Computed values

formula; space group; case; expt.; theory; atomic volume [Å³/atom]
BiNaSeTe; P3m1; -; -; PET-OMAD-S+D3(BJ) (machine-learned potential); 33.3
pyrochlore TaAgO3; Fd-3m; biaxially strained by +2.4% in the (110) plane; unstrained TaAgO3 (R3c): volume 12.10 Å³/atom (diffraction); MACE-MPA-0 (machine-learned potential); 15.1
InSc5N6 (indium scandium nitride); Cm; -; -; PET-MAD-S 1.6 (machine-learned potential); 13.5
ZrSnSe4 (zirconium tin selenide); P2/m; biaxially strained by +3% in the (100) plane; -; DFT-LDA; 25.0
CdSnO3 (cadmium tin oxide); Pca2_1; -; -; MACE-MPA-0 (machine-learned potential); 12.9
Ga5AlP6 (gallium aluminum phosphide); C222; biaxially strained by -1.2% in the (001) plane; -; GFN1-xTB (tight binding); 22.0
intermetallic PdAu; R-3m; -; -; SevenNet-l3i5 (machine-learned potential); 16.8
Zr3TiO8; Pmm2; -; -; DFT (r2SCAN); 11.0
CSi7; Amm2; -; -; DFT (PBEsol); 17.3
Ni8GeSi7; Pm; +4.5% uniaxial strain along [100]; -; SevenNet-0 (machine-learned potential); 12.4
Fe6CoPt; P4/mmm; -2.4% uniaxial strain along [110]; -; SevenNet-l3i5 (machine-learned potential); 12.1
GeSiO4; Cmmm; biaxially strained by -1% in the (100) plane; -; rigid-ion Morse (force field); 8.8
MoZrCN; P-3m1; biaxially strained by +3% in the (0001) plane; -; DFT (PBE); 12.0
In2AlAs2Sb; P3m1; -; -; DFT (r2SCAN); 28.7
TiPb2S6 (titanium lead sulfide); P-3m1; biaxially strained by +0.75% in the (0001) plane; -; PBE+D3(BJ); 22.1
Ba2CaTeO6; Fm-3m; -; -; r2SCAN+SOC; 14.9
SnGe3 (tin germanide); P3m1; biaxially strained by +1.5% in the (11-20) plane; -; DFT-LDA; 25.5
Pd2Pt2GeSi3; Pm; under an applied pressure of 5 GPa; -; PET-OMat-S (machine-learned potential); 15.1
Sc2InN3 (scandium indium nitride); C2/m; C2/m-type order, 50% pairs of dissimilar atoms; -; PET-MAD-S 1.6 (machine-learned potential); 11.8
SnZrSSe3; Pm; -; -; r2SCAN+D3(BJ); 25.5
BaHfN2 (barium hafnium nitride); R3m; -; -; DFT (PBEsol); 19.4
In2AlN3 (indium aluminum nitride); C2/m; -; -; DFT (r2SCAN); 11.4
La2RuAlO6 (lanthanum ruthenium aluminum oxide); P4/mmm; -; -; PET-OMat-S (machine-learned potential); 11.8
KAuO2 (potassium gold oxide); Cmcm; +2% axial strain in the [001] direction; unstrained KAuO2 (Pmmm): volume 15.75 Å³/atom (diffraction); DFT (PBE); 20.8